At the HSE06@PBE level, the indium gallium nitride InGa₃N₄ (space group P-6m2) shows a calculated smallest direct gap of 1.705 eV. Experimentally, InGa3N4 (alloy, P63mc) has a band gap of 2.55 eV (film, 105 nm, 295 K, optical transmission).
According to r²SCAN+D4, B₂La₄N₅ (space group C2/m) has a calculated band gap of 0.0 eV.
At the DFT (PBE) level, AlIn₃N₈Sc₂Y₂ (space group P2) shows a shortest distance from Sc to its first shell of neighbours of 2.209 Å and a longest distance from Sc to its first shell of neighbours of 2.349 Å.
According to DFT-LDA, a freestanding sheet of zirconium tin selenide ZrSnSe₄ has a density of states within about 0.2 eV of the Fermi level of 0.209 states/eV per atom.
According to DFT (PBEsol), rhombohedral barium titanium oxide (space group R3m) has a volume of 13 Å³ per atom. Measurements on it find a volume of 12.84 Å³/atom (diffraction).
At the GFN1-xTB (tight binding) level, AlB₅N₆ (space group Amm2) (remark: doubtful: it relaxed to a cell whose proportions differ from the given one's by over 8%) shows a volume of 11 Å³ per atom.
At the PW91 level, Ta2WCo9 (space group P-3m1) (remark: doubtful: it includes the strain energy of another functional's geometry) shows a formation energy of -0.2 eV per atom.
According to PBE+D3(BJ), S₃Se₅W₄ (space group P3m1) has a density of 8.988 g/cm³, a mean distance to the nearest neighbour of 2.482 Å, a lattice constant a of 3.229 Å, a lattice constant c of 25.09 Å and a mean distance from the W site to its 6 nearest neighbours of 2.487 Å.
According to r2SCAN meta-GGA, CNZr₂ (space group P4/mmm) has a lowest optical phonon at the zone centre (negative if imaginary) of 212.8 cm⁻¹.
At the PET-MAD-S 1.6 (machine-learned potential) level, the cadmium mercury zinc sulfide CdHg₃Zn₂S₆ (space group P3m1) (remark: without LO-TO splitting) shows a highest zone-center phonon of 328 cm⁻¹.
At the DFT (PBEsol) level, CrNiTe2 (space group P-3m1) shows a magnetic moment of 0.7 μB per atom.
At the DFT (PBE) level, FeNi₂O₆Sb (space group R3) (+2% biaxial strain parallel to (0001), zero out-of-plane strain) (remark: doubtful) shows a density of states within about 0.2 eV of the Fermi level of 0.242 states/eV per atom, a spin polarisation near the Fermi level of -99.82 % and an energy relative to the unstrained cell of 10.28 meV/atom.
At the DFT (PBEsol) level, the cobalt tantalum silicide Co₃Ta₂Si₄ (space group P-3m1) shows a density of 8.559 g/cm³, a mean distance to the nearest neighbour of 2.325 Å, a lattice constant a of 3.841 Å, a lattice constant c of 9.886 Å and a mean distance from the Ta site to its 10 nearest neighbours of 2.725 Å.
At the PBE0@PBE level, the potassium lanthanum hafnium oxide KLaHf₂O₆ (space group Amm2) (P = 4 GPa) shows a calculated band gap of 6.1 eV.
According to DFT-LDA, rock-salt zirconium mononitride (remark: without LO-TO splitting) has a highest zone-center phonon of 513 cm⁻¹.
At the SevenNet-l3i5 (machine-learned potential) level, the chromium manganese gallium nitride CrMn₂GaN (space group P4₂/mmc) shows a bulk modulus of 231 GPa.
According to DFT (PBEsol), CFLa₂ (space group R-3m) has a density of states within about 0.2 eV of the Fermi level of 0.362 states/eV per atom, a mean Fermi velocity of 5.622 10⁵ m/s, a Drude plasma energy (mean over directions) of 4.373 eV, a Drude plasma energy (in the basal plane) of 4.561 eV, a Drude plasma energy (along c) of 3.969 eV and a resistivity times mean free path, ρλ (mean over directions) of 16.12 10⁻¹⁶ Ω m².
At the PBE0@PBE level, Ba2ZrSnO6 (space group Fm-3m) shows a calculated band gap of 6.7 eV. As measured, BaZr0.5Sn0.5O3 (alloy, Pm-3m) has a band gap of 4.2 eV (UV-vis diffuse reflectance at room temperature).
According to DFT (PBE), the lithium hafnium molybdenum oxide Li₂HfMoO₆ (space group R3) has a lowest optical phonon at the zone centre (negative if imaginary) of 142.2 cm⁻¹, a mean electronic relative permittivity of 5.599, a long-wavelength refractive index (mean over directions) of 2.366 and a birefringence (extraordinary less ordinary index) of 0.029.
At the DFT (PBEsol) level, Mg4GeSiO8 (space group P3m1) shows an electron effective mass of 0.41 electron masses.
At the r²SCAN+rVV10 level, NbS₃SeSn (space group P3m1) shows a formation energy of -0.7 eV per atom.
According to DFT (PBEsol), Fe2GeS2Se (space group Pc) (-2.4% uniaxial strain along [001]) has an energy relative to the unstrained cell of 7.731 meV/atom and a uniaxial stress, positive in tension of -7.330 GPa.
At the PBE+D3(BJ) level, AlB₃N₃P (space group Pmm2) shows a density of states within about 0.2 eV of the Fermi level of 0.216 states/eV per atom.
According to r2SCAN meta-GGA, the titanium zirconium molybdenum carbide Ti₂ZrMoC₄ (space group C2/m) ((001) biaxial strain, ε = -1.5%) has a longest distance from Ti to its first shell of neighbours of 2.256 Å and a strain normal to the (001) plane of 0.820 %.